Computed values

CrSn2 [I4/mmm] | hybrid DFT (HSE06) | volume 18.2 Å³ per atom [observed: CrSn2 (Fddd): volume = 19.60 Å³/atom (diffraction)]
Cl [P2$_1$/c], P = 4.5 GPa | G0W0+BSE | binding energy of the lowest direct exciton 1.028 eV | energy of the lowest bright exciton 3.393 eV | refractive index at 589 nm with excitons 2.360
TiPt3S3Se5 [Pm] | rVV10 (remark: without LO-TO splitting) | highest zone-center phonon frequency 356 cm⁻¹
HfRh$_2$Cu [P4/mmm] | DFT (LDA) (remark: without LO-TO splitting) | highest zone-center phonon frequency 224 cm⁻¹
Y4CuZn2Al [R-3m] | DFT (PBEsol) | volume 21.6 Å³ per atom
AsPTe$_3$ [Cm] | PET-OMat-S+D3(BJ) (machine-learned potential) | volume 26.5 Å³ per atom
HgSbOSe [C2] | MACE-MPA-0 (machine-learned potential) (remark: doubtful) | formation energy -0.67 eV per atom
InGaTe [P3m1], uniaxial [0001] strain of -2% | hybrid DFT (HSE06) | calculated band gap 0.00 eV
NaLiBe$_2$As$_2$ [P$\bar{3}$m1], in the NaLiBe$_2$P$_2$ lattice | DFT (PBEsol) | calculated smallest direct gap 1.870 eV
Zr$_3$TaV$_4$Ge$_4$ [I4mm] | DFT (PBEsol) | formation energy -0.66 eV per atom
MnIr2Ga [Fm-3m] | MS-B86bl | volume 13.7 Å³ per atom
ZrTi3Te8 [R-3m] | r²SCAN+D3(BJ) | lattice constant a 7.629 Å | lattice constant c 20.70 Å | density 5.994 g/cm³ | mean distance to the nearest neighbour 2.786 Å | shortest distance from Te to its first shell of neighbours 2.775 Å | longest distance from Te to its first shell of neighbours 2.864 Å
CsNdO$_2$ [R$\bar{3}$m], P = 8 GPa | DFT (PBEsol) | largest spin moment on one atom 2.841 μB
LuRu$_2$ [Fd$\bar{3}$m] | SevenNet-l3i5 (machine-learned potential) | volume 17.4 Å³ per atom
Mg$_2$InPN$_4$ [Pmn2$_1$] | r²SCAN+D4 | lowest optical phonon at the zone centre (negative if imaginary) 111.4 cm⁻¹ | mean electronic relative permittivity 4.672 | long-wavelength refractive index (mean over directions) 2.162
Zr$_3$MnO [Pm$\bar{3}$m], -3% strain along [110], no Poisson relaxation | PBEsol+DMFT | largest lasting moment of a d shell in the paramagnet 3.493 μB | largest instantaneous moment of a d shell 3.668 μB
Sr$_2$CaLaIr [P4/mmm] | revTPSS | volume 39.7 Å³ per atom
Mg$_6$Pd$_2$Zn [P$\bar{3}$m1] | hybrid DFT (HSE06) | volume 18.0 Å³ per atom
BaSrFe2C6 [Fm-3m] | hybrid DFT (HSE06) (remark: doubtful) | elastic constant C11 54.15 GPa | elastic constant C12 177.2 GPa | elastic constant C44 29.58 GPa
La$_3$ZnGa$_2$ [P4/mmm] | DFT (r2SCAN) | elastic constant C33 78.04 GPa | elastic constant C44 34.27 GPa | Drude plasma energy (mean over directions) 3.330 eV | Drude plasma energy (in the basal plane) 3.273 eV | Drude plasma energy (along c) 3.442 eV | resistivity times mean free path, ρλ (mean over directions) 21.97 10⁻¹⁶ Ω m²
Ta$_2$Ag [P4/nmm], in the Ta$_2$Pd lattice | DFT (r2SCAN) | mean distance to the nearest neighbour 2.788 Å | mean distance from the Ag site to its 14 nearest neighbours 2.973 Å
InGa$_2$B$_2$As$_5$ [R3m] | HISS+SOC | volume 19.7 Å³ per atom
Cs2SeSO5 [P1] | DFT (r2SCAN) | formation energy -1.50 eV per atom
BaLu2O4 [Cmcm] | hybrid DFT (HSE06) | calculated smallest direct gap 4.444 eV